- Al6 Co1 Ni1 Ru4 (space group Cmmm), +2% (001) biaxial strain: DFT (PBEsol) volume 13.0 Å³ per atom
- Be1 Cd1 S1 Se1 (space group Pmm2): DFT (PBEsol) volume 20.4 Å³ per atom
- Cu2Cl3 (space group R-3c): DFT-LDA density of states within about 0.2 eV of the Fermi level 0.925 states/eV per atom, spin polarisation near the Fermi level -28.73 %, largest spin moment on one atom 0.233 μB
- delta-molybdenum mononitride (space group P6$_3$mc), [0001] axis strained uniaxially by +1.5%: DFT (PBE) lattice constant a 5.720 Å, lattice constant c 5.757 Å, density 8.955 g/cm³, mean distance to the nearest neighbour 2.156 Å, shortest distance from N to its first shell of neighbours 2.138 Å, longest distance from N to its first shell of neighbours 2.244 Å [measured: unstrained MoN (hexagonal): density = 9.18 g/cm³ (theoretical (full) density); unstrained MoN (hexagonal, P63mc): a = 5.725, c = 5.608 Å (superstructure cell with doubled axes)]
- Cd6 S3 Se1 Te2 (space group P31m): Stillinger-Weber (force field) (remark: without LO-TO splitting) highest zone-center phonon frequency 353 cm⁻¹
- Cd2 O4 Sn1 Zn1 (space group P4mm): PBE+D3 volume 15.4 Å³ per atom
- Pb11 Si1 (space group P1): PET-OMat-S (machine-learned potential) lowest optical phonon at the zone centre (negative if imaginary) 17.30 cm⁻¹
- Y1 Zn5 (space group P6/mmm): AM05 calculated band gap 0.00 eV
- Ge1 Pt3 Si3 Zr1 (space group Pm): PET-OMAD-S (machine-learned potential) volume 15.7 Å³ per atom
- hexagonal nickel(II) telluride: PET-OMat-S (machine-learned potential) volume 18.4 Å³ per atom [measured: volume = 18.15 Å³/atom (diffraction)]
- CdZn3S2Te2 (space group Cmm2): r2SCAN meta-GGA lattice constant a 8.280 Å, lattice constant b 8.372 Å, lattice constant c 5.834 Å, density 5.157 g/cm³, mean distance to the nearest neighbour 2.470 Å
- Fe4AsP (space group P4mm), +2.4% biaxial strain in the (001) plane: DFT (PBEsol) net magnetic moment 0.00 μB per atom